chalcopyrite MgSiP2 [I-42d], +0.75% shear strain between [100] and [001] / r2SCAN (remark: without LO-TO splitting) / top zone-centre optical mode: 481 cm-1
LuSbO₄ [P2/c], with the lattice vectors of LuBiO₄ / MACE-MPA-0 (machine-learned potential) (remark: doubtful: this method may have relaxed the cell to another structure than the given one; without LO-TO splitting) / top zone-centre optical mode: 674 cm-1
Na3ReO4 [I-42m] / r2SCAN (remark: without LO-TO splitting) / top zone-centre optical mode: 871 cm-1
Cd₂Cs₂SPo₂ [C2/m], +3% strain along [001], no Poisson relaxation / r2SCAN (remark: without LO-TO splitting) / top zone-centre optical mode: 306 cm-1
Ag₂Cu₃Ni [P-3m1] / HSE06 (remark: without LO-TO splitting) / top zone-centre optical mode: 253 cm-1
PbKCsF₆ [P3m1], -3% (0001) biaxial strain / r2SCAN (remark: without LO-TO splitting) / top zone-centre optical mode: 514 cm-1
ZrO [Fm-3m], on the lattice of ZrC / HSE06 (remark: without LO-TO splitting) / top zone-centre optical mode: 319 cm-1
AlCo₃Sc₂ [R-3m] / r2SCAN (remark: without LO-TO splitting) / top zone-centre optical mode: 439 cm-1
BaCsSbBr₆ [P312] / PBEsol (remark: without LO-TO splitting) / top zone-centre optical mode: 161 cm-1
Ga₂NAs [P-4m2], under +1.5% shear between [110] and [001] / r2SCAN (remark: without LO-TO splitting) / top zone-centre optical mode: 520 cm-1
CuMoNbTi [F-43m], +0.5% (001) biaxial strain / HSEsol (remark: without LO-TO splitting) / top zone-centre optical mode: 245 cm-1
Au₆VTa [Cmmm] / PBEsol (remark: without LO-TO splitting) / top zone-centre optical mode: 186 cm-1
Al₅P₄As [I-4] / PBEsol (remark: without LO-TO splitting) / top zone-centre optical mode: 430 cm-1
CuAuIn4 [P4/mmm] / PBEsol (remark: without LO-TO splitting) / top zone-centre optical mode: 166 cm-1
ζ′-SnAu₅, 10 GPa / PET-OMAD-S (machine-learned potential) (remark: without LO-TO splitting) / top zone-centre optical mode: 161 cm-1
InBa₂PO₆ [Fm-3m] / LDA (remark: without LO-TO splitting) / top zone-centre optical mode: 758 cm-1
Rb2SF4Br2 [I4/mmm], on the lattice of Rb2SeF4Br2 / r2SCAN (remark: without LO-TO splitting) / top zone-centre optical mode: 475 cm-1
T′-La2CuO4 [I4/mmm], +3% biaxial strain in the (110) plane / HSE06 (remark: without LO-TO splitting) / top zone-centre optical mode: 483 cm-1 [lab value: unstrained La2CuO4 (Cmce): highest zone-centre phonon = 684 cm⁻¹ (10 K, infrared reflectance with Kramers-Kronig analysis)]
PbCuLa [P6₃mc] / PBEsol (remark: without LO-TO splitting) / top zone-centre optical mode: 153 cm-1
Fr2KBiH2F4 [I4/mmm] / r2SCAN (remark: without LO-TO splitting) / top zone-centre optical mode: 1257 cm-1
CsH₂I [Pmmn], +0.8% (001) biaxial strain / r2SCAN (remark: without LO-TO splitting) / top zone-centre optical mode: 4344 cm-1
AlNi₂Mg [P4/mmm] / PBEsol (remark: without LO-TO splitting) / top zone-centre optical mode: 362 cm-1
Ag₂BaSi₂ [I4/mmm], with the lattice vectors of BaAg₂Ge₂ / rev-vdW-DF2 (remark: without LO-TO splitting) / top zone-centre optical mode: 296 cm-1
ScRbO₂ [P6₃/mmc], 3 GPa / r2SCAN+D3(BJ) (remark: without LO-TO splitting) / top zone-centre optical mode: 621 cm-1